First-principles data

## Na3Mn2BiO6 [C2, #5]
DFT (r2SCAN) results
mean electron effective mass: 1.87 m_e

## CsCl-type VRu, started as CsCl type
MS2 results
remark: doubtful: it includes the strain energy of another functional's geometry
formation energy: -0.3 eV/atom

## Mg2Ni2Si3 [C2/m], at 4 GPa
DFT (PBEsol) results
volume: 13 Å³/atom

## Sc6In2CN [P4/mmm, #123], +0.75% shear strain between [110] and [001]
DFT (PBEsol) results
calculated band gap: 0.0 eV

## palladium, +1.5% biaxial strain in the (111) plane, other dimensions held
PET-MAD-S 1.6 (machine-learned potential) results
energy relative to the unstrained cell: 7.619 meV/atom
mean in-plane stress, positive in tension: 5.183 GPa

## Ac4SiGeI4 [P2/m, #10]
B1WC results
calculated band gap: 1.0 eV

## V5S8 [C2/m]
DFT (r2SCAN) results
largest spin moment on one atom: 1.954 μB
expt.: ordered moment = 1.5 μB (for V, neutron diffraction)

## Mg3In2Ga3 [Immm, #71]
rSCAN results
density of states within about 0.2 eV of the Fermi level: 0.372 states/eV per atom

## Na2MnSiSe4 [P-4, #81], +1% biaxial strain in the (100) plane, other dimensions held
hybrid DFT (HSE06) results
net magnetic moment: 0.0 μB/atom

## Mn2Fe2PtNi3 [I4mm, #107]
DFT (PBEsol) results
bulk modulus: 206 GPa

## CdI2-type hafnium disulfide
optB88-vdW results
volume: 22 Å³/atom

## SrTaNO2 [Ima2], -4.5% biaxial strain in the (001) plane
DFT (r2SCAN) results
volume: 13 Å³/atom

## Hf2CrMn [Fm-3m], -3% uniaxial strain along [111]
hybrid DFT (HSE06) results
net magnetic moment: 0.7 μB/atom

## Cd3Mg2Se4Te [Imm2, #44]
SevenNet-l3i5+D3(BJ) (machine-learned potential) results
remark: without LO-TO splitting
highest zone-center phonon frequency: 289 cm-1

## Hf4N3 [C2/m]
RPA@r2SCAN results
formation energy: -1.5 eV/atom

## skippenite (Bi2Se2Te), +4.5% biaxial strain in the (11-20) plane
PET-OMat-S+D3(BJ) (machine-learned potential) results
energy relative to the unstrained cell: 19.01 meV/atom
mean in-plane stress, positive in tension: 1.984 GPa